DFT results

- rhombohedral YBiTe$_{3}$ (space group R3m): HSE theoretical direct gap E$_{g}$^dir 1.31 eV, theoretical energy gap including spin-orbit interaction 0.00 eV
- triclinic CaLaFeWO$_{6}$ (space group P1): r²SCAN+U theoretical E$_{gap}$ 1.42 eV
- rhombohedral Ge$_{4}$Te$_{3}$Se (space group R3m), (10$\bar{1}$4) slab: r²SCAN+rVV10 surface energy per unit area 0.36 J m⁻²
- triclinic Mg$_{2}$CdZn$_{2}$S$_{5}$ (space group P1): r²SCAN r2SCAN electronic dielectric constant 4.67
- tetragonal Nd$_{2}$CdSb$_{4}$ (space group P$\bar{4}$m2): r²SCAN+rVV10 volume per atom 29.0 Å3/atom
- MnFe2Sn3 (space group Cmmm), (221) surface: r²SCAN WF 4.24 eV
- tetragonal BeGa$_{2}$SiN$_{4}$ (space group I$\bar{4}$), (112) slab: r²SCAN (remark: may be polar) surface energy per unit area 2.67 J m⁻²
- orthorhombic Sb$_{2}$SeS$_{2}$ (space group Pnma): HSE theoretical E$_{gap}$ 0.73 eV; vs lab value: Sb2SeS2 (alloy, Pnma): band gap 1.42 eV (film, optical transmission)